Computed values

| crystal | space group | case | method | remark | result | observed |
|---|---|---|---|---|---|---|
| Pb4Mg4S7Se | Cm | biaxially strained by +1% in the (100) plane | DFT-PBEsol | - | electron band mass 0.54 m_e | - |
| GeBi2Te4 | R-3m | - | rVV10 | - | volume per atom 33.9 Å3/atom | volume 29.61 Å³/atom (diffraction) |
| tungstenite (tungsten disulfide) | P63/mmc | - | PET-OMat-S (machine-learned potential) | doubtful: it includes the strain energy of another functional's geometry | formation energy per atom -0.81 eV atom⁻¹ | formation enthalpy -259.41 kJ/mol (298 K) |
| In6PAs4Sb | P3m1 | uniaxial strain ε = -1.2% along [0001] | PET-OMat-S (machine-learned potential) | - | total energy per atom referenced to zero strain 1.119 meV/atom; axial stress under uniaxial loading (tensile positive) -0.967 GPa | - |
| NbSiAs | P4/nmm | - | DFT-PBE | - | formation energy per atom -0.60 eV atom⁻¹ | - |
| CdBi2Sb2Te7 | P3m1 | using the PbBi2Sb2Te7 cell parameters | rev-vdW-DF2 | - | mean nearest-neighbour distance 3.076 Å; mean Cd-site bond distance (CN = 6) 3.054 Å | - |
| LiAgF2 | I-42d | - | DFT-PBE | doubtful | cell length c 8.329 Å | - |
| Hf2SnS5Se | - | sheet | DFT-PBEsol | - | hole effective mass (harmonic mean over directions) 0.278 m_e | - |